PBEsol run on hexagonal AgAuCs₂Se₂ [P-6m2] finished: volume = 31.0 Å³/atom
r2SCAN run on orthorhombic Ga₂In₂N₅Y [Immm] finished: volume = 11.8 Å³/atom
PBEsol run on Pb2Hg2STe3 [P3m1] finished: volume = 36.2 Å³/atom
MACE-MPA-0 (machine-learned potential) run on rhombohedral In₂O₆PtSn [R3] finished: volume = 13.2 Å³/atom
PBEsol run on orthorhombic AlCd₃In₂ [Cmmm], (001) plane strained biaxially by -3.6% finished: volume = 21.9 Å³/atom
r2SCAN run on tetragonal CuFe₂Ru₉ [P4/mmm], (001) plane strained biaxially by -1.5% (remark: doubtful) finished: volume = 13.1 Å³/atom
PBEsol run on Y4IrTe3 [Cmmm] finished: volume = 27.4 Å³/atom
PET-OMAD-S+D3(BJ) (machine-learned potential) run on monoclinic C₄HAs₅ [P2₁/c] finished: volume = 15.2 Å³/atom
PBEsol run on SrMgF4 [I41/a] finished: volume = 14.0 Å³/atom; vs measured: SrMgF4 (P21): volume = 13.31 Å³/atom (298 K, diffraction)
SevenNet-0 (machine-learned potential) run on FePd7 [Fm-3m], +1.5% biaxial strain in the (110) plane finished: volume = 15.4 Å³/atom
PBEsol run on rhombohedral As₅Ga₃In₃P [R3], +1% uniaxial strain parallel to [0001] finished: volume = 25.1 Å³/atom
r2SCAN+SOC run on Zr2RuGe2 [P4/mbm] finished: volume = 17.5 Å³/atom
r2SCAN run on Mg4HgTe5 [R-3m] finished: volume = 26.9 Å³/atom
r2SCAN run on Hf2NbGe2 [P4/mbm] finished: volume = 18.0 Å³/atom
r2SCAN run on orthorhombic As₃Ga₂In₂Sb [Fmm2] finished: volume = 27.1 Å³/atom
r2SCAN run on monoclinic calcium pyroniobate finished: volume = 12.7 Å³/atom; vs measured: volume = 12.75 Å³/atom (diffraction)